Computed values

1. Al₂AsGaLa₂ (space group No. 44), As_Ga×, 30-atom supercell, referenced to the pure elements: r2SCAN defect formation enthalpy ΔH_f -0.22 eV
2. cubic perovskite F₃KZn (space group No. 221): PBE unit-cell edge length a 4.132 Å, crystal density 3.800 g/cm³, mean nearest-neighbour distance 2.237 Å, average distance between Zn and its 6 nearest neighbours 2.066 Å; vs expt.: a = 4.055 Å (cubic perovskite, X-ray diffraction), density = 4.024 g/cm³ (cubic perovskite, 295 K, X-ray density)
3. La2LuYO6 (space group Pm), neutral O vacancy (next to 1 La, 2 Lu and 1 Y), 30-atom cell: PBEsol computed maximum bandgap in the neighbourhood of the Fermi energy 3.073 eV, computed occupied-unoccupied gap 0.533 eV
4. GaN₃Sc₂ (space group No. 139), (001) slab, 6.6 Å thick layer: PBEsol ionization potential (IP) 3.47 eV
5. ordered GaSe₀.₇₅S₀.₂₅ (space group No. 156), Si_Ga (site 3 of 4), 25% Si-doped: PBE0 (remark: doubtful) total magnetization of the cell 0.251 μB, largest atomic spin magnetic moment 0.063 μB
6. BaSi, (100) film, about 7 Å thick, with Sr for the outermost Ba: PBEsol DOS near E_F (about ±0.2 eV) 0.748 states/eV per atom
7. Mo₂N₅TaW₂ (space group No. 187), V_N× (next to 6 W), 40 atoms per supercell: r2SCAN DOS near E_F (about ±0.4 eV) 0.420 states/eV per atom
8. MnP-type IrSi: MACE-MPA-0 (machine-learned potential) cell volume per atom 14.4 A^3/atom; vs expt.: volume = 13.99 Å³/atom (diffraction)
9. alpha-NaAlO2 (space group R-3m), under +1.2% of biaxial strain in the (0001) plane (on the ordered crystal's own axes): LDA computed maximum bandgap in the neighbourhood of the Fermi energy 4.377 eV, computed occupied-unoccupied gap 4.377 eV
10. tetragonal O₃SnSr (space group No. 140): HSE06 computed bandgap energy 3.02 eV; vs expt.: O3SnSr (perovskite, Pnma): optical gap = 4.06 eV
11. N₆Nb₅Ta (space group No. 155): PBEsol DOS near E_F (about ±0.4 eV) 0.119 states/eV per atom
12. ordered In₀.₅Ga₀.₂₅Al₀.₂₅Sb (space group No. 8): PBEsol computed bandgap energy 0.00 eV
13. Co2GaAl (space group P4/mmm): MACE-MPA-0 (machine-learned potential) formation energy -0.45 eV atom⁻¹
14. C₃GeSn₄ (space group No. 160), Cᵢ×, 32-atom supercell, referenced to the pure elements: PW91 (remark: doubtful: it includes the strain energy of another functional's geometry) defect formation enthalpy ΔH_f 2.02 eV
15. AgCoCu (space group No. 11): MACE-MPA-0 (machine-learned potential) (remark: without LO-TO splitting) maximum zone-center phonon frequency (no LO-TO splitting) 231 cm⁻¹
16. CoPW (space group No. 62), (010) slab, 7.4 Å thick layer: PBEsol WF 4.91 eV
17. 211 MAX phase AlCZr₂, Al_Zr×, 32-atom supercell, referenced to the pure elements: LAK (remark: doubtful: it includes the strain energy of another functional's geometry) defect formation enthalpy ΔH_f 2.03 eV
18. LiAgCl2 (space group R3m), (11-20) surface, 8.0 Å film: HSE06 computed E_g^dir 4.363 eV
19. BrCl₂Na₃ (space group No. 187), (11-20) slab, 4.0 Å thick layer: PBEsol+D3 conduction band minimum below the vacuum level 1.43 eV
20. α-ThSi2-type LaSi2 (space group I41/amd), Hf substituting for La, 1 in 10: PET-OMat-S (machine-learned potential) ΔE_sub 1.99 eV
21. MoSi2-type Hf2Cu (space group I4/mmm), Sc substituting for Hf, 1 in 18: PET-OMat-S (machine-learned potential) ΔE_sub 0.18 eV
22. AlClH₆O₄ (space group No. 15), Se_Cl, 1 in every 4 substituted: PBE+D3(BJ) (remark: doubtful: it includes the strain energy of another functional's geometry) ΔE_sub 3.33 eV
23. SiGe (space group Amm2), (010) surface, 5.9 Å film, hydrogen-capped: PBE excess energy per unit surface area vs. the bulk and free H₂ molecules 0.211 J/m^2
24. SnSiS2Te2 (space group Pm), sheet, 1 layer: LDA energy of cleavage 0.21 J/m^2
25. Ba₂F₂GaO₄Sc (space group No. 139): LDA crystal density 6.265 g/cm³, mean nearest-neighbour distance 2.146 Å, unit-cell edge length a 5.634 Å, cell length c 8.206 Å, average distance between Ga and its 6 nearest neighbours 1.974 Å, average distance between Sc and its 6 nearest neighbours 2.049 Å
26. RuIrCo (space group Imm2), (100) surface, 6.7 Å film: PBE computed bandgap energy 0.00 eV
27. CO₂V₂ (space group No. 119), 2D form, 1 ML: PBE+D3(BJ) WF 5.33 eV
28. CaGa₂ (space group No. 194), V_Ga×, Ga-rich environment, 24 atoms per supercell: PBE defect formation enthalpy ΔH_f 1.57 eV
29. Ga₃O₆Sc (space group No. 8), V_Ga× (site 2 of 3), 30-atom supercell, referenced to the pure elements: MACE-MPA-0 (machine-learned potential) defect formation enthalpy ΔH_f 8.09 eV
30. AlO₃Sc (space group No. 12), (001) slab, 17.3 Å thick layer: PBE mean nearest-neighbour distance 1.831 Å, vertical distance between the film's topmost and bottommost nuclei 16.09 Å, minimum interatomic distance 1.750 Å
31. In4AlP3As2 (space group Cm): LDA m_h* (harmonic average over directions) 0.100 m_e
32. O₃Sc₂ (space group No. 167), Scᵢ×, O-rich environment, 40 atoms per supercell: LDA (remark: doubtful: it includes the strain energy of another functional's geometry) defect formation enthalpy ΔH_f 10.96 eV